Simulation summary

crystal & symmetry & case & functional & remark & result & experiment \\
\hline
monoclinic InGaO3 & - & - & HSE06 & - & calculated max. energy gap near EF 3.133 eV; calculated HOMO-LUMO energy gap ΔEHL 3.133 eV & band gap 3.3 eV (β-Ga2O3 type, approximate) \\
Tl3AsSe3 & R3m, no. 160 & - & LDA & - & calculated max. energy gap near EF 0.729 eV; calculated HOMO-LUMO energy gap ΔEHL 0.729 eV & band gap 1.3 eV \\
wurtzite AlAs & - & substitutional germanium on the aluminum site, 1 of 18 replaced & MS2 & - & calculated max. energy gap near EF 0.959 eV; calculated HOMO-LUMO energy gap ΔEHL 0.000 eV & undoped AlAs (F-43m): band gap 2.16 eV (approximate) \\
perovskite LaScO3 & - & - & HSE03 & - & calculated max. energy gap near EF 5.616 eV; calculated HOMO-LUMO energy gap ΔEHL 5.616 eV & band gap 6.0 eV (onset of optical conductivity) \\
HfGeO4 & I41/a & Nb substituting for Ge, 1 in 4 & AM05 & - & calculated max. energy gap near EF 3.325 eV; calculated HOMO-LUMO energy gap ΔEHL 0.000 eV & - \\
Li2NbSbO6 & R3, no. 146 & neutral lithium self-interstitial, 40-atom supercell & PBE & - & calculated max. energy gap near EF 2.617 eV; calculated HOMO-LUMO energy gap ΔEHL 0.000 eV & - \\
ordered Sc0.5In0.5N & Pmm2, no. 25 & - & r2SCAN & - & calculated max. energy gap near EF 1.806 eV; calculated HOMO-LUMO energy gap ΔEHL 1.806 eV & - \\
Lu3In2N5 & C2/m, no. 12 & - & LDA & doubtful & calculated max. energy gap near EF 1.631 eV; calculated HOMO-LUMO energy gap ΔEHL 1.631 eV & - \\
massicot (PbO) & - & neutral oxygen vacancy, 32-atom supercell & r2SCAN & - & calculated max. energy gap near EF 1.173 eV; calculated HOMO-LUMO energy gap ΔEHL 0.863 eV & undoped PbO (massicot, Pbcm): band gap 2.8 eV \\
ReAg2Cl6 & R-3, no. 148 & neutral silver vacancy, 36-atom supercell & PBE & not the ground state & calculated max. energy gap near EF 0.669 eV; calculated HOMO-LUMO energy gap ΔEHL 0.000 eV & - \\
anatase (TiO2) & - & neutral titanium vacancy, 30-atom supercell & HSEsol & - & calculated max. energy gap near EF 2.329 eV; calculated HOMO-LUMO energy gap ΔEHL 0.000 eV; cell spin magnetic moment 4 μB; highest spin moment of any atom 0.638 μB & undoped TiO2 (anatase, I41/amd): band gap 3.21 eV (powder, UV-vis diffuse reflectance) \\
BaPbTi2O6 & I4mm, no. 107 & - & PBEsol & - & calculated max. energy gap near EF 1.907 eV; calculated HOMO-LUMO energy gap ΔEHL 1.907 eV & - \\
orthorhombic InS & - & neutral indium vacancy, 32-atom supercell & optB86b-vdW & doubtful & calculated max. energy gap near EF 0.531 eV; calculated HOMO-LUMO energy gap ΔEHL 0.000 eV & undoped InS (orthorhombic, Pnnm): band gap 1.9 eV \\
SrCaSi & Pnma, no. 62 & neutral silicon vacancy, 24-atom supercell & r2SCAN & - & calculated max. energy gap near EF 0.590 eV; calculated HOMO-LUMO energy gap ΔEHL 0.026 eV & - \\
InGa2P3 & I-4m2, no. 119 & substitutional tin on the indium site, 1 of 5 replaced & r2SCAN & - & calculated max. energy gap near EF 1.517 eV; calculated HOMO-LUMO energy gap ΔEHL 0.000 eV & - \\
LaYNb2O8 & C2 & - & HSE06@PBE & - & calculated max. energy gap near EF 5.754 eV; calculated HOMO-LUMO energy gap ΔEHL 5.754 eV & - \\
Sb2Se2Te & - & substitutional arsenic on the tellurium site in a sheet, 25% As-doped & PBEsol+D3(BJ) & - & calculated max. energy gap near EF 0.625 eV; calculated HOMO-LUMO energy gap ΔEHL 0.000 eV & - \\
In4Ga2P3As3 & Cm, no. 8 & - & PBE0@PBE & - & calculated max. energy gap near EF 1.646 eV; calculated HOMO-LUMO energy gap ΔEHL 1.646 eV & - \\
LN-type ZnSnO3 & - & substitutional aluminum on the tin site, 1 of 8 replaced & r2SCAN & - & calculated max. energy gap near EF 2.192 eV; calculated HOMO-LUMO energy gap ΔEHL 0.000 eV & undoped ZnSnO3 (R3c): band gap 3.4 eV \\
wurtzite MgO & P63mc & neutral O vacancy, 48-atom cell & PBE & - & calculated max. energy gap near EF 1.952 eV; calculated HOMO-LUMO energy gap ΔEHL 1.952 eV & undoped MgO (Fm-3m): band gap 7.8 eV (direct) \\
ordered In0.5Ga0.5Se & P-6m2, no. 187 & neutral selenium vacancy (next to 3 In), 32-atom supercell & PBE+D3(BJ) & - & calculated max. energy gap near EF 0.341 eV; calculated HOMO-LUMO energy gap ΔEHL 0.341 eV & - \\
TiSiC2 & P3m1, no. 156 & neutral carbon-on-silicon antisite (site 2 of 2), 32-atom supercell & HSE06 & - & calculated max. energy gap near EF 1.677 eV; calculated HOMO-LUMO energy gap ΔEHL 1.677 eV & - \\
In2Ga3AlAs6 & P1 & neutral As-on-In antisite (site 2 of 2), 24-atom cell & HSE06+D3(BJ) & - & calculated max. energy gap near EF 0.442 eV; calculated HOMO-LUMO energy gap ΔEHL 0.442 eV & - \\
ordered Ga0.5Al0.5P0.25As0.75 & P3m1, no. 156 & - & HSE06 & - & calculated max. energy gap near EF 1.809 eV; calculated HOMO-LUMO energy gap ΔEHL 1.809 eV & - \\
ordered In0.375Ga0.5Al0.125P & Pm, no. 6 & neutral gallium-on-indium antisite (site 2 of 3), 32-atom supercell & PBE+D3 & - & calculated max. energy gap near EF 0.961 eV; calculated HOMO-LUMO energy gap ΔEHL 0.961 eV & - \\
ordered Hf0.25Zr0.75O2 & Pmm2, no. 25 & - & HSE06@PBE & - & calculated max. energy gap near EF 6.156 eV; calculated HOMO-LUMO energy gap ΔEHL 6.156 eV & - \\
ordered CdS0.2Te0.8 & Cm, no. 8 & - & WC & - & calculated max. energy gap near EF 0.296 eV; calculated HOMO-LUMO energy gap ΔEHL 0.296 eV & - \\
Mg3Zn3S5Se & P3m1, no. 156 & - & HSE03 & - & calculated max. energy gap near EF 2.625 eV; calculated HOMO-LUMO energy gap ΔEHL 2.625 eV & - \\
In3GaAl2N6 & P1 & C substituting for N (site 2 of 6), 1 in 12 & AM05 & - & calculated max. energy gap near EF 0.616 eV; calculated HOMO-LUMO energy gap ΔEHL 0.000 eV & - \\
ordered W0.75Mo0.25Se1.5Te0.5 & P-6m2, no. 187 & - & HSE06 & - & calculated max. energy gap near EF 0.610 eV; calculated HOMO-LUMO energy gap ΔEHL 0.610 eV & - \\
α-AlF3 & R-3c & Co substituting for Al, 1 in 8 & LDA & - & calculated max. energy gap near EF 3.854 eV; calculated HOMO-LUMO energy gap ΔEHL 0.000 eV & undoped AlF3 (R-3c): band gap 11.0 eV (approximate value) \\
ordered Mg0.5Zn0.5S0.5Se0.5 & P3m1, no. 156 & - & PBE0@PBE & - & calculated max. energy gap near EF 3.392 eV; calculated HOMO-LUMO energy gap ΔEHL 3.392 eV & - \\